Calculated properties

Sr$_{6}$PdPt in R-3, No. 148 | DFT (r2SCAN) | volume: 43.1 Å³/atom
Nb$_{6}$PtGa in I4/mmm, No. 139 | DFT (r2SCAN) | volume: 17.3 Å³/atom
Zn$_{2}$InAl$_{2}$ in I4/mmm, No. 139 | DFT (r2SCAN) | volume: 18.3 Å³/atom
DyNiIn in P-62m, No. 189 | DFT (r2SCAN) | volume: 19.8 Å³/atom
NaCeGa4S8 in Fddd | DFT (r2SCAN) | volume: 22.6 Å³/atom
Li$_{2}$SrPuO$_{6}$ in R-3, No. 148 | DFT (r2SCAN) | volume: 13.7 Å³/atom
Rb$_{2}$AgPbF$_{6}$ in Fm-3m, No. 225 | DFT (r2SCAN) | volume: 18.9 Å³/atom
VCo$_{2}$Zn in P4/mmm, No. 123 | DFT (r2SCAN) | volume: 11.8 Å³/atom
Ca$_{3}$BiP in P4/mbm, No. 127 | r2SCAN+rVV10 | volume: 30.9 Å³/atom
AgCu$_{2}$TaSe$_{4}$ in P-42m, No. 111 | r2SCAN+rVV10 | volume: 24.2 Å³/atom
Sr$_{4}$Zn$_{3}$Al in Pmm2, No. 25 | DFT (r2SCAN) | volume: 31.9 Å³/atom
CaRu$_{2}$O$_{6}$ in P-31m, No. 162 | DFT (r2SCAN) | volume: 12.7 Å³/atom
Mo$_{2}$Co$_{3}$Ga in P6$_{3}$/mmc, No. 194 | DFT (r2SCAN) | volume: 12.8 Å³/atom
Na2YVF8 in Cmmm | r2SCAN+U | volume: 14.0 Å³/atom
C5H4OS3 in P21/c | r2SCAN+rVV10 | volume: 12.1 Å³/atom; vs lab value: volume = 12.87 Å³/atom (294 K, diffraction)
manganese(III) oxychloride in P2$_{1}$/m, No. 11 | r2SCAN+U+rVV10 | volume: 16.6 Å³/atom
BaLaMnSnO$_{6}$ in Cm, No. 8 | r2SCAN+U | volume: 13.3 Å³/atom
Ba2PrPaS6 in P21/c | r2SCAN+rVV10 | volume: 28.7 Å³/atom
Cs$_{2}$Pb(SO$_{4}$)$_{2}$ in R-3m, No. 166 | DFT (r2SCAN) | volume: 16.8 Å³/atom
UNp$_{2}$F$_{11}$ in Ibam, No. 72 | r2SCAN+U | volume: 17.8 Å³/atom
HfZr2Sb2 in P4/mbm | DFT (r2SCAN) | volume: 22.5 Å³/atom
Ba10CaY4Cu15O35 in P-1 | DFT (r2SCAN) | volume: 13.2 Å³/atom
Cu$_{3}$Se$_{2}$Br in Cc, No. 9 | DFT (r2SCAN) | volume: 21.1 Å³/atom
Co$_{4}$RhPt in Cmcm, No. 63 | DFT (r2SCAN) | volume: 12.4 Å³/atom
CaLaAu$_{2}$ in P2$_{1}$/m, No. 11 | DFT (r2SCAN) | volume: 26.4 Å³/atom
Sr$_{3}$Ag$_{4}$Ge$_{4}$ in Immm, No. 71 | DFT (r2SCAN) | volume: 23.9 Å³/atom
CsLaTe$_{4}$ in P4/nbm, No. 125 | r2SCAN+rVV10 | volume: 39.1 Å³/atom
RbSO3F in Pnma | DFT (r2SCAN) | volume: 16.8 Å³/atom
YMnInTe$_{3}$ in P2$_{1}$/m, No. 11 | r2SCAN+rVV10 | volume: 32.9 Å³/atom
CoSeO3·H2O in P2_1/c, monoclinic | r2SCAN+U+rVV10 | volume: 10.8 Å³/atom
RbCaH$_{2}$F in P4/mmm, No. 123 | DFT (r2SCAN) | volume: 18.0 Å³/atom
ScNiPtSn in F-43m | DFT (r2SCAN) | volume: 16.5 Å³/atom